DFT results

DFT (r2SCAN) run on Al₂NP (No. 156), (112̄0) surface plane, 5.2 Å film (remark: doubtful: it includes the strain energy of another functional's geometry) finished: surface energy = 0.81 J/m²
hybrid DFT (HSE06) run on lead dichloride (PbCl₂) (No. 225), (1 1 0) surface plane, 9.8 Å film finished: calculated smallest direct gap = 4.841 eV [measured: PbCl2 (Pnma): band gap = 4.86 eV (probably a direct gap, at an unstated temperature, from optical spectra, on microcrystals embedded in NaCl)]
DFT (r2SCAN) run on tungsten mononitride (WN) (No. 194), Nᵢ× center, 32-atom cell finished: density of states within about 0.4 eV of the Fermi level = 0.314 states/eV per atom
EAM (force field) run on Pt (Fm-3m), (110) surface, 15.2 Å film finished: surface energy = 1.75 J/m² [measured: Pt (Fm-3m): mean surface energy = 2.28 J/m² (polycrystal)]
DFT (LDA) run on In₂Ga₄Sb₃As₃ (No. 156), Gaᵢ× center, 36-atom cell, from the pure elements (remark: doubtful: it includes the strain energy of another functional's geometry) finished: defect formation energy = 0.82 eV
DFT-PBE run on Na₃Ag₂F₅ (No. 71), (0 1 0) surface plane, 7.3 Å film finished: calculated band gap = 1.50 eV
DFT (LDA) run on Hg₂AsI (No. 160), (112̄0) surface plane, 6.7 Å film finished: ionization potential = 5.64 eV
HSEsol run on ordered ZrNCl₀.₅Br₀.₅, Ta_Zr center (site 1 of 2) in a sheet, 1 in 8 (remark: doubtful) finished: net spin moment of the cell = 0.500 μB, largest spin moment on one atom = 0.066 μB
DFT-PBEsol run on ordered Sn₀.₅Si₀.₂₅Ge₀.₂₅O₂ (No. 65) finished: energy of formation = -1.95 eV per atom
DFT-PBE run on Li₂CdSnGe₂ (No. 160), Ge_Sn× center, 24-atom cell finished: density of states within about 0.4 eV of the Fermi level = 0.201 states/eV per atom
DFT (LDA) run on bismuth selenide iodide (BiSeI) (No. 62), (0 1 0) surface plane, 8.4 Å film (remark: doubtful: it includes the strain energy of another functional's geometry) finished: surface energy = 0.32 J/m²
DFT-PBE run on Pb2ZrTiO6 (Amm2) finished: bulk modulus = 60 GPa [measured: PbZr0.5Ti0.5O3 (alloy): bulk modulus = 76 GPa (ceramic, sample possibly porous)]
DFT (r2SCAN) run on TaTiCN (P4/mmm), Hf substituting for Ti, 1 in 8 finished: density of states within about 0.4 eV of the Fermi level = 0.336 states/eV per atom
DFT-PBEsol run on ordered In₀.₇₅Al₀.₂₅P₀.₇₅As₀.₂₅ (No. 39) finished: volume = 24.6 Å³ per atom
PW91 run on metallic rhodium (Rh) (No. 225), (1 1 1) surface plane, 4.4 Å film finished: density of states within about 0.2 eV of the Fermi level = 1.979 states/eV per atom
PET-OMat-S+D3(BJ) (machine-learned potential) run on A-type scandium(III) oxide, (0001) surface plane, 11.1 Å film finished: surface energy = 0.83 J/m²
DFT (r2SCAN) run on rutile hafnium dioxide, (1 1 0) surface plane, 13.5 Å film finished: ionization potential = 7.66 eV
DFT-PBEsol run on Au2AgSn (Cmcm), (001) surface, 7.4 Å film finished: mean distance to the nearest neighbour = 2.867 Å, distance between the film's outermost nuclei = 5.149 Å, shortest distance between two atoms = 2.810 Å
DFT-PBE run on NiCdSn₂ (No. 164), (101̄0) surface plane, 3.7 Å film finished: work function = 4.27 eV
HSE06@PBE run on LaYO3 (P3m1) finished: calculated smallest direct gap = 6.224 eV
DFT-PBEsol run on PdPtSbBi (P3m1) finished: energy of formation = -0.36 eV per atom
Stillinger-Weber (force field) run on ordered HgSe₀.₄Te₀.₆ (No. 160) finished: volume = 31.4 Å³ per atom
DFT-PBEsol run on TiNbO₄ (No. 119), (1 0 0) surface plane, 7.8 Å film finished: surface energy = 0.67 J/m²
HSE06@PBE run on ordered In₁.₅Ga₀.₅O₃ (No. 146), Ga_In× center (site 2 of 3), 40-atom cell finished: calculated widest gap near the Fermi level = 2.530 eV, calculated gap between filled and empty levels = 2.530 eV